We ran hybrid DFT (HSE06) on YNiGa [P-6m2] and found that its theoretical energy band gap is 0.00 eV.
When MgCN₂ [R3̄m, rhombohedral] is calculated with hybrid DFT (HSE06), the theoretical energy band gap is 5.08 eV.
We ran hybrid DFT (HSE06) on Sr₂V₂O₇ [C2/m, monoclinic] (at the lattice parameters of Ba₂V₂O₇) and found that its theoretical energy band gap is 4.82 eV. Experimentally, unstrained Sr2V2O7 (P-1) has a band gap of 2.97 eV (powder, UV-visible absorption edge).
When PdPbBr₆ [R3̄m, rhombohedral] is calculated with DFT (r2SCAN), the theoretical energy band gap is 0.42 eV.
When HSbS₂ [C2/m, monoclinic] (+1.6% (010) biaxial strain) is calculated with HSE06+D3(BJ), the theoretical energy band gap is 1.91 eV.
When Lu2S2Te [Immm] is calculated with hybrid DFT (HSE06), the theoretical energy band gap is 2.49 eV.
We ran DFT (PBEsol) on Cu₄Zn₂Si₂Se₅S₃ [P1, triclinic] ([001], [100] shear strain component = +4.5%) and found that its theoretical energy band gap is 0.81 eV.
When CuAl₂SbSe₂ [I4̄m2, tetragonal] is calculated with TASK, the theoretical energy band gap is 1.22 eV.
We ran rMS-RPBEl on Ag₂CdSiSe₄ [I4̄2m, tetragonal] (uniaxial [001] strain of +1%) and found that its theoretical energy band gap is 0.61 eV.
When Y₂ZnTiO₆ [R3̄, rhombohedral] is calculated with hybrid DFT (HSE06), the theoretical energy band gap is 4.96 eV.
We ran hybrid DFT (HSE06) on YCuP [P6̄2m, hexagonal] and found that its theoretical energy band gap is 0.00 eV.
We ran HSE06+D3 on CClF₃ [Cmc2₁, orthorhombic] (under 8 GPa) and found that its theoretical energy band gap is 8.75 eV.